Computed values

ZrGeCSi (space group P3m1) by PET-OMAD-S (machine-learned potential) -> bulk modulus 98 GPa
CaBrCl (calcium bromide chloride) (space group P2/m), +2.4% biaxial (001) strain at constant perpendicular cell length by PBEsol (remark: without LO-TO splitting) -> highest zone-center phonon 214 cm⁻¹
YVCo3C (space group P6/mmm) by PBE -> magnetic moment 0.00 μB per atom
L12 MnZn3 (space group Pm-3m) by PBE (remark: not the ground state) -> density 7.569 g/cm³, mean distance to the nearest neighbour 2.690 Å, lattice constant a 3.805 Å, mean distance from the Mn site to its 12 nearest neighbours 2.690 Å; vs measured: a = 3.86 Å (diffraction)
VSi2C3 (space group P3m1) by SevenNet-l3i5 (machine-learned potential) (remark: without LO-TO splitting) -> highest zone-center phonon 857 cm⁻¹
MgCd2ZnO4 (space group P3m1) by AM05 -> computed smallest direct gap 0.399 eV
NiCu (space group P-6m2) by PBEsol -> volume 10.8 Å³ per atom
FeMoPBi (space group Pm) by PET-OMat-S (machine-learned potential) (remark: without LO-TO splitting) -> highest zone-center phonon 377 cm⁻¹